Calculations on NbMo2 (Cmmm) with HISS yield a calculated Eg of 0.00 eV.

Calculations on Ti6LiAs2 (P-62m) with PBEsol yield a formation energy per atom of -0.44 eV atom⁻¹.

With PBEsol, we obtain for BaCuAgGeS3Se (P1) (lattice fixed to that of SrCuAgGeS3Se) (remark: without LO-TO splitting) a highest Γ-point phonon frequency of 396 cm⁻¹.

In the lab, unstrained InSb (zinc blende, F-43m) shows a highest zone-centre phonon of 180 cm⁻¹ (Raman spectroscopy). Calculations on wurtzite indium(III) antimonide (P6_3mc) ([0001], [1-100] shear strain component = +1.5%) with PBEsol (remark: without LO-TO splitting) yield a highest Γ-point phonon frequency of 175 cm⁻¹.

Calculations on Al2InGaNSb3 (Amm2) with r2SCAN yield a softest optical mode frequency at q = 0 (negative if unstable) of -232.3 cm⁻¹.

Calculations on Ta2W2Nb (I4mm) with PBEsol yield a N(E) within ~0.2 eV of EF of 0.841 states/eV per atom, a Hill shear modulus of 66.51 GPa, an isotropic Young's modulus in the Voigt–Reuss–Hill (VRH) scheme of 182.8 GPa, a C11 of 363.1 GPa, a C12 of 183.4 GPa and a C13 of 181.9 GPa.

With rMGGAC, we obtain for NaLiH4O2BrI (Pm) (remark: doubtful) a harmonic average of the effective mass of holes over crystal directions of 1.051 m₀.

With SevenNet-l3i5 (machine-learned potential), we obtain for Cs2Sn2Br4ClI (Amm2) a highest phonon frequency at q = 0 for the cell used in the calculation of 166.1 cm⁻¹.

With vdW-DF3-opt2, we obtain for MoI6 (R-3) (at 8 GPa) a N(E) within ~0.2 eV of EF of 0.579 states/eV per atom.

Calculations on SbNbO4 (Cmc21) (+1.6% biaxial strain in the (001) plane, other dimensions held) with PET-MAD-S 1.6+D3(BJ) (machine-learned potential) yield a softest optical mode frequency at q = 0 (negative if unstable) of 43.20 cm⁻¹.

Calculations on Rh2CuAl3 (P4/mmm) with HSE06 yield a cell volume per atom of 13.1 Å^3/atom.

Calculations on rock-salt scandium monoselenide (Fm-3m) with WC yield a N(E) within ~0.2 eV of EF of 0.630 states/eV per atom and an average Fermi velocity of 6.372 10⁵ m/s.

Calculations on MoAs2 (molybdenum diarsenide) (C2/m) (biaxial ε∥ = -0.8%, (001) plane) with r2SCAN (remark: without LO-TO splitting) yield a highest Γ-point phonon frequency of 310 cm⁻¹.

Calculations on Mg2AuCu (P4/mmm) with PET-OMAD-S (machine-learned potential) yield a bulk modulus B of 79 GPa.

Calculations on ZrZnAg (I4mm) with PET-OMAD-S (machine-learned potential) yield a formation energy per atom of -0.18 eV atom⁻¹.

Calculations on BaTl2Te4 (Cccm) with PET-OMat-S (machine-learned potential) (remark: without LO-TO splitting) yield a highest Γ-point phonon frequency of 139 cm⁻¹.

Measurements on unstrained TiN (rock-salt (B1), Fm-3m) find a band gap of 0 eV (a metal, no gap). Calculations on TiN (titanium mononitride) ([001], [110] shear strain component = +2.4%) with AM05 yield a calculated Eg of 0.00 eV.

With MS0, we obtain for Cd2SiGePSbAs2 (P1) a cell volume per atom of 25.2 Å^3/atom.

In experiments on GeSe (Pnma) at ambient pressure, the density is 5.6 g/cm³. Calculations on GeSe (I4/mmm) (at 2 GPa) with r²SCAN+rVV10 yield a lattice parameter a of 3.929 Å, a unit-cell edge length c of 11.47 Å, a density ρ of 5.688 g cm⁻³, an average nearest-neighbor distance of 2.520 Å and a ⟨dNN⟩ (Ge site, 6-fold coordination) of 2.793 Å.

With PET-OMat-S (machine-learned potential), we obtain for TaCrMn (Imma) a cell volume per atom of 13.5 Å^3/atom.

With r²SCAN+rVV10+SOC, we obtain for Ni5AuSn6 (R-3) a N(E) within ~0.4 eV of EF of 0.447 states/eV per atom.

With r2SCAN, we obtain for Ca2HgF6 (Immm) (biaxial ε∥ = -1.2%, (001) plane) a calculated smallest valence-to-conduction band gap at the same k-point of 3.648 eV.

Calculations on SrZnAsI (R-3m) (on the lattice of CaZnAsI) with r²SCAN+rVV10 yield a calculated smallest valence-to-conduction band gap at the same k-point of 0.960 eV.

Calculations on Be3ZnSeTe3 (R3m) with PBEsol yield a calculated smallest valence-to-conduction band gap at the same k-point of 1.551 eV.